At the SevenNet-0 (machine-learned potential) level, NbW3 [P2/m] shows a formation energy of -0.14 eV/atom.

At the PBEsol level, InSb [P4/mmm] (started as Cmmm) shows a density of states within about 0.2 eV of the Fermi level of 0.532 states/eV per atom, a mean Fermi velocity of 9.956 10⁵ m/s and an energy relative to the P4/mmm structure of 0.00 meV/atom.

At the PET-OMat-S (machine-learned potential) level, ZrNb4N5 [I4/mmm] shows an elastic constant C11 of 452.6 GPa, an elastic constant C12 of 287.0 GPa, an elastic constant C13 of 126.7 GPa, an elastic constant C33 of 488.0 GPa and an elastic constant C44 of -32.29 GPa.

According to PBE, Ge3Si5 [Amm2] (-2% biaxial strain in the (100) plane) has an energy relative to the unstrained cell of 10.01 meV/atom and a mean in-plane stress, positive in tension of -3.783 GPa.

As measured, unstrained PbO2 (β, P42/mnm) has an optical gap of 1.7 eV. According to LDA (VWN), β-PbO2 (-2% uniaxial strain along [001]) has a calculated band gap of 0.00 eV.

At the PBE level, CuPt-ordered Ga2PAs (+0.5% uniaxial strain along [11-20]) shows a volume of 22.3 Å³/atom.

According to PBE, MgSnSeTe [Ima2] has a formation energy of -0.56 eV/atom.

According to MACE-MPA-0 (machine-learned potential), Hf4WC5 [R-3m] has a lowest optical phonon at the zone centre (negative if imaginary) of 73.10 cm⁻¹.

At the PBE0@PBE level, GaAl2Sb3 [P3m1] shows a calculated smallest direct gap of 1.737 eV.

According to GLLB-SC, HfSiC2 [P3m1] has a mean electron effective mass of 0.73 m_e.

At the r2SCAN level, Ag5HgSbO6 [P-31c] (-3.6% biaxial strain in the (11-20) plane) shows a volume of 14.2 Å³/atom.

At the PBE level, LuF3 [P-3m1] (remark: doubtful) shows a lattice constant c of 4.252 Å and a shortest distance from F to its first shell of neighbours of 2.126 Å.

At the PBEsol+D3 level, InSbSe2Te [R3m] (on the lattice of BiSbSe2Te) (remark: without LO-TO splitting) shows a highest zone-center phonon frequency of 185 cm-1.

At the PET-MAD-S 1.6+D3(BJ) (machine-learned potential) level, PtS2 [P-3m1] (+0.8% uniaxial strain along [1-100]) (remark: doubtful: it relaxed to a cell whose proportions differ from the given one's by over 8%) shows an energy relative to the unstrained cell of 0.541 meV/atom and a uniaxial stress, positive in tension of 1.127 GPa.

Experiment gives KBr (Fm-3m) at ambient pressure a static permittivity of 4.52 (4.2 K). According to PBEsol, KBr [Pm-3m] (at 4 GPa) has a static dielectric constant of 6.0.

At the WC level, CaAg3 [I4/mmm] shows a density of states within about 0.2 eV of the Fermi level of 0.420 states/eV per atom and a mean Fermi velocity of 7.789 10⁵ m/s.